First-principles data

- Mg2ZnSTe2 (space group P3m1, No. 156): PBE minimum optical phonon frequency ω_min at the Γ point (imaginary modes negative) 33.62 cm⁻¹
- EuAl4 intermetallic (space group I4/mmm, No. 139): r²SCAN+rVV10 max. atomic spin moment m_s 6.502 Bohr magnetons
- ordered Rb0.5K0.5Cl (space group P4/mmm, No. 123), +1% uniaxial strain along [100]: PBE (remark: without LO-TO splitting) highest phonon wavenumber at q = 0 (without LO–TO splitting) 134 cm⁻¹
- niobium titanium nitride NbTiN2 (space group P4/mmm, No. 123): PBEsol DOS within ~0.2 eV of E_F 0.443 states/eV per atom, mean magnitude of the group velocity on the Fermi surface 8.018 10⁵ m/s
- Fe4Co2PtNi (space group Amm2), -3.6% uniaxial strain along [100]: PBE DOS within ~0.2 eV of E_F 0.756 states/eV per atom, near-E_F spin polarization -59.46 %, max. atomic spin moment m_s 2.719 Bohr magnetons
- Cd3SSeTe (space group P3m1, No. 156): PET-OMAD-S (machine-learned potential) c44 12.01 GPa, Voigt-Reuss-Hill Poisson ratio ν_VRH 0.367, longitudinal wave velocity of the polycrystalline aggregate 3.510 km/s, transverse wave speed c_T in a polycrystalline solid 1.609 km/s, Θ_D (elastic) 176.0 K
- RuRhCo2Al4 (space group Pmm2): PET-OMat-S (machine-learned potential) formation enthalpy -0.7 eV atom⁻¹
- Ni3Cu3Sn2 intermetallic (space group Pm, No. 6), -1% uniaxial strain along [100]: PET-MAD-S 1.6 (machine-learned potential) cell volume per atom 13 Å3/atom
- scandium bismuth gallium oxide ScBi2GaO6 (space group R-3, No. 148), -3% biaxial strain in the (0001) plane: MACE-MPA-0 (machine-learned potential) cell volume per atom 13 Å3/atom
- strontium titanium tin oxide Sr2TiSnO6 (space group I4/m, No. 87), +2% uniaxial strain along [001]: rigid-ion Morse (force field) cell volume per atom 13 Å3/atom
- tungsten titanium oxide WTiO4 (space group I-4m2, No. 119): PET-OMAD-S (machine-learned potential) cell volume per atom 11 Å3/atom
- MnPdNi6 (space group P4/mmm): LDA magnetic moment per atom 0.6 μB per atom
- potassium iron palladium oxide K2Fe3PdO6 (space group R-3m, No. 166): r²SCAN max. atomic spin moment m_s 3.640 Bohr magnetons
- ordered Sn0.5Si1.5GeC (space group Pmm2, No. 25): PBEsol formation enthalpy 0.4 eV atom⁻¹
- NbSiC2 (space group P3m1): PBEsol compression modulus 205 GPa
- NbWCo6 (space group P-6m2): PBEsol DOS within ~0.2 eV of E_F 0.969 states/eV per atom, Voigt–Reuss–Hill shear modulus 144.5 GPa, aggregate Young's modulus Y (VRH) 371.8 GPa, c11 490.6 GPa, c12 202.4 GPa, c13 169.2 GPa
- TaNbNi2Al4 (space group Cm), +0.75% biaxial strain in the (001) plane: PBEsol lattice parameter a 8.994 Å, b 3.793 Å, c 7.505 Å, crystallographic density D_x 7.152 g/cm3, mean nearest-neighbor separation 2.644 Å, minimum first-shell distance around Ni 2.603 Å
- thallium fluoride TlF (space group Fm-3m, No. 225): revPBE cell volume per atom 25 Å3/atom; vs experimental value: TlF (Pma2): volume = 21.63 Å³/atom (diffraction)
- indium aluminum oxide InAlO3 (space group Imma, No. 74), +2% biaxial strain in the (010) plane: CHGNet 0.3.0+D3(BJ) (machine-learned potential) cell volume per atom 10 Å3/atom
- TlInSSe (space group P4/mmm, No. 123), +2.4% biaxial strain in the (100) plane: PW91 calculated energy gap 0.0 eV
- barium scandium zirconium oxide BaSc2ZrO6 (space group R32, No. 155): PBE (remark: doubtful) hole eff. mass (directional harmonic avg.) 1.023 m₀
- ordered Si0.5Ge0.5 (space group P63/mmc, No. 194): LDA mean magnitude of the group velocity on the Fermi surface 11.88 10⁵ m/s, total energy with respect to the P3m1 structure 328.7 meV per atom
- diamond-cubic Ge (space group Fd-3m): r²SCAN+rVV10 cell volume per atom 23 Å3/atom; vs experimental value: volume = 22.64 Å³/atom (298 K, diffraction)
- Ru5Ir intermetallic (space group R32, No. 155): MACE-MPA-0 (machine-learned potential) minimum optical phonon frequency ω_min at the Γ point (imaginary modes negative) 140.2 cm⁻¹